Calculations on a (100)-oriented CGe2Si2Sn surface [Imm2] (3.8 Å thick film) with DFT (LDA) yield a mean nearest-neighbour (NN) spacing of 2.027 Å, a slab thickness between the outermost nuclei of 2.974 Å and a separation of the closest pair of atoms of 1.795 Å.

With DFT (LDA), we obtain for As2CrCsTe7 [C2] a largest local spin magnetic moment μ_spin of 2.854 μB.

With DFT-PBEsol, we obtain for Mg6O12SeTe [R-3] a total (electronic + ionic) dielectric constant of 9.4.

With DFT (LDA), we obtain for a nanosheet of PtS2 (platinum disulfide) [P-3m1] (1L) an IP of 6.56 eV.

With DFT-r2SCAN, we obtain for a neutral Hf-on-Zr antisite (Hf_Zr) in HfZr [P-6m2] (Hf-rich limit, 36-atom supercell) a defect formation enthalpy ΔH_f of 0.01 eV.

With DFT-PBE, we obtain for the (001) surface of tetragonal scheelite BiVO4 [I41/a] (5.8 Å film) an EA of 4.41 eV.

With DFT (LDA), we obtain for a nanosheet of Sb2SeTe2 [R3m] (2 layers thick) (remark: doubtful) an IP of 4.78 eV.

With DFT-PBEsol, we obtain for C15 CaAl2 [Fd-3m] a density of states N(E) averaged over approximately E_F ± 0.4 eV of 0.480 states/eV per atom.

As measured, C (graphene, P63/mmc) has a work function of 4.31 eV (monolayer, film, 300 K, scanning Kelvin probe microscopy with gold-calibrated tip). With rVV10, we obtain for a nanosheet of rhombohedral graphite (carbon) (3 layers thick) an E_vac − E_F of 4.32 eV.

Calculations on a (11-20)-oriented Cd2STe2Zn surface [P3m1] (4.3 Å thick film) with HSE06@PBE yield an EA of 3.11 eV.

Calculations on Te substituting for P in Ir2P [Fm-3m] (1 in 8) with rSCAN yield a density of states N(E) averaged over approximately E_F ± 0.4 eV of 0.271 states/eV per atom.

Calculations on Zn substituting for In in Nb3In [Pm-3n] (1 in 8) with PET-OMAD-S (machine-learned potential) yield a ΔE_sub of 0.10 eV.

With DFT-PBEsol, we obtain for the (110) surface of Ni2AuBi [Fm-3m] (4.4 Å film) a γ_surf of 0.84 J/m2.

Calculations on a sheet of GeSb2Te4 [R3m] (1 layer) with r2SCAN+rVV10 yield a cleavage energy of 0.33 J/m2.

Calculations on the (100) surface of GaAl2As3 [I-4m2] (6.1 Å film) with revPBE yield an IP of 5.06 eV.

Calculations on a (010) slab of TiSi2 (titanium disilicide) [Immm] (15.4 Å thick film) with DFT-r2SCAN yield a density of states at the Fermi level of 0.517 states/eV per atom.

Calculations on the neutral Mg vacancy (V_Mg) in AlInMgO4 [Imma] (supercell of 28 atoms) with DFT-PBEsol yield a theoretical largest gap near E_F of 2.254 eV and a theoretical highest occupied to lowest unoccupied eigenvalue gap of 0.000 eV.

Calculations on a (110)-oriented chalcopyrite As2MgSn surface (4.3 Å thick film) with DFT-PBE yield a mean nearest-neighbour (NN) spacing of 2.560 Å, a slab thickness between the outermost nuclei of 3.024 Å and a separation of the closest pair of atoms of 2.538 Å.

With DFT-PBE, we obtain for HfO9Pb3SnZr [Pm] (remark: doubtful: it includes the strain energy of another functional's geometry) an E_f of -2.11 eV atom⁻¹.

Calculations on Hf3S6SeSn3Te5 [P31m] with PBE+D3(BJ) yield an E_f of -0.77 eV atom⁻¹.

With DFT-r2SCAN, we obtain for C3Mo2Nb3Ti [P3m1] an E_f of -0.51 eV atom⁻¹.

With DFT-PBEsol, we obtain for the (100) surface of rammelsbergite (NiAs2) [Pnnm] (9.3 Å film) a density of states N(E) averaged over approximately E_F ± 0.2 eV of 0.334 states/eV per atom.

Calculations on a (010)-oriented GeHfO7Sc2 surface [Cm] (13.2 Å thick film) with DFT-PBEsol yield a γ_surf of 1.17 J/m2.

With DFT-PBE, we obtain for a (100)-oriented AlIn2NSb2 surface [I-4m2] (6.2 Å thick film) an E_vac − E_F of 4.41 eV.

With DFT (LDA), we obtain for InGaS3 [R3c] an elastic stiffness c33 of 135.2 GPa, an elastic stiffness c44 of 20.27 GPa, a Poisson's ratio (Hill) of 0.361, a longitudinal sound velocity v_l (polycrystalline) of 5.206 km/s, a transverse sound velocity v_t of the polycrystalline aggregate of 2.426 km/s and an elastic-constant Debye temperature T_D of 302.8 K.

Calculations on Cd6SSeTe4 [Cm] with Stillinger-Weber (force field) yield a G_H of 23.35 GPa, a Young's modulus (Voigt–Reuss–Hill average) of 60.01 GPa, a highest zone-center phonon frequency of the computed cell of 344.2 1/cm and an energy relative to the composition-weighted average of Cd6S5Se and Cd6Te5Se in their Cm forms of 12.89 meV per atom.

With DFT-PBEsol, we obtain for Cd4SSeTe2 [Pm] (remark: doubtful: the gap is so narrow that the bands may be crossed or inverted) a theoretical VBM–CBM gap of 0.07 eV.

With DFT-PBEsol, we obtain for CMoW [P3m1] an E_f of -0.09 eV atom⁻¹.

Calculations on a (100)-oriented O4SiSn surface [P-42_1m] (4.5 Å thick film) with HSE06@PBE yield a theoretical VBM–CBM gap of 4.48 eV.

Calculations on Al2NbNi [I-4m2] with DFT-PBEsol yield a softest optical mode frequency at q = 0 (negative if unstable) of 130.9 1/cm.

Calculations on an Au atom occupying a Pt lattice site (Au_Pt) (next to 3 Ge, 4 Pd and 3 Si) in GePd2Pt2Si3 [Pm] (12.5% Au doping) with DFT-r2SCAN yield a cell parameter a of 5.661 Å, a cell parameter along the b axis of 3.580 Å, a length of lattice vector c of 12.16 Å, an average distance from the dopant site to its 10 nearest neighbors of 2.740 Å and a change in cell volume per atom of 0.799 %.

Calculations on AsGa3P2 [I-4m2] with PET-OMat-S (machine-learned potential) yield an E_f of -0.38 eV atom⁻¹.